{"compound": "Ti2FeRu5B2", "space_group": "P4/mbm", "method": "r2SCAN", "computed energy gap [eV]": 0.00}
{"compound": "rubidium sulfide RbS", "space_group": "#64", "method": "HSE06", "computed energy gap [eV]": 3.04}
{"compound": "barium calcium bromide BaCa₂Br₆", "space_group": "#162", "method": "r2SCAN+rVV10", "computed energy gap [eV]": 5.35}
{"compound": "silver strontium oxide Ag₂SrO₂", "space_group": "#141", "method": "r2SCAN+rVV10", "computed energy gap [eV]": 1.76}
{"compound": "Eu3AsCl3", "space_group": "Pm-3m", "method": "r2SCAN+rVV10", "computed energy gap [eV]": 0.00}
{"compound": "CaGeN₂", "space_group": "#166", "method": "r2SCAN", "computed energy gap [eV]": 2.28}
{"compound": "AlC₂LiO₆", "space_group": "#15", "method": "r2SCAN+rVV10", "computed energy gap [eV]": 5.58}
{"compound": "BeCl₄Hg₃Te₂", "space_group": "#9", "method": "r2SCAN+rVV10", "computed energy gap [eV]": 2.82}
{"compound": "intermetallic La₃Cd", "space_group": "#221", "system": "nonmagnetic calculation", "method": "r2SCAN", "computed energy gap [eV]": 0.00}
{"compound": "orthorhombic silver tantalate", "method": "HSE06", "computed energy gap [eV]": 3.36}
{"compound": "intermetallic LiZrIrSn", "space_group": "#216", "system": "start: r²SCAN", "method": "GW (G0W0@r2SCAN)", "computed energy gap [eV]": 1.98}
{"compound": "K2BaI4", "space_group": "I-42d", "method": "HSE06", "computed energy gap [eV]": 4.94}
{"compound": "uranium hafnium antimonide U₃HfSb₅", "space_group": "#193", "method": "PBE", "computed energy gap [eV]": 0.00}
{"compound": "hexagonal cesium tetrafluoroaluminate", "method": "HSE06", "computed energy gap [eV]": 9.18}
{"compound": "beta-AsLiSe₂", "method": "HSE06", "computed energy gap [eV]": 0.87, "measured": "band gap 1.11 eV (powder)"}
{"compound": "carobbiite (potassium fluoride)", "method": "DD-r2SCANH", "computed energy gap [eV]": 12.16, "measured": "band gap 10.8 eV"}
{"compound": "BPSe3", "space_group": "P213", "method": "r2SCAN", "computed energy gap [eV]": 2.44}
{"compound": "rubidium thallium indium iodide Rb₅Tl₂In₂I₉", "space_group": "#187", "method": "r2SCAN", "computed energy gap [eV]": 2.96}
{"compound": "At₄BeIn₂", "space_group": "#70", "method": "HSE06", "computed energy gap [eV]": 2.44}
{"compound": "Fr₄SeSnTe₂", "space_group": "#8", "method": "r2SCAN+rVV10", "computed energy gap [eV]": 2.03}
{"compound": "Ca₂GeN₄Si", "space_group": "#82", "method": "an optimally tuned hybrid with spin-orbit coupling", "computed energy gap [eV]": 5.48}
{"compound": "aluminum metaphosphate", "space_group": "#122", "method": "DD-r2SCANH", "computed energy gap [eV]": 11.16}
{"compound": "thorium ruthenium iodide ThRuI", "space_group": "#164", "method": "r2SCAN+rVV10", "computed energy gap [eV]": 0.00}
{"compound": "lithium titanium chloride LiTiCl₃", "space_group": "#21", "method": "r2SCAN+U+rVV10", "computed energy gap [eV]": 2.16}
{"compound": "CaO4H4(O2)", "space_group": "P-1", "method": "HSE06", "computed energy gap [eV]": 5.08}
{"compound": "sodium copper indium bromide Na₂CuInBr₆", "space_group": "#146", "method": "HSE06", "computed energy gap [eV]": 2.64}
{"compound": "intermetallic LiScTl", "space_group": "#194", "method": "r2SCAN", "computed energy gap [eV]": 0.00}
{"compound": "NaClF2", "space_group": "C2/m", "method": "r2SCAN", "computed energy gap [eV]": 3.09}
{"compound": "potassium beryllium phosphide K₄BeP₂", "space_group": "#166", "method": "LAK", "computed energy gap [eV]": 1.67}
{"compound": "orthorhombic perovskite barium hafnium sulfide", "method": "PBE", "computed energy gap [eV]": 0.86}
{"compound": "iron(II) sulfide", "space_group": "#150", "method": "HSE06", "computed energy gap [eV]": 2.42, "measured": "FeS (P-62c): band gap 0.1 eV (p-type)"}
{"compound": "barium manganese oxide Ba₃Mn₄O₉", "space_group": "#187", "method": "r2SCAN+U", "computed energy gap [eV]": 0.69}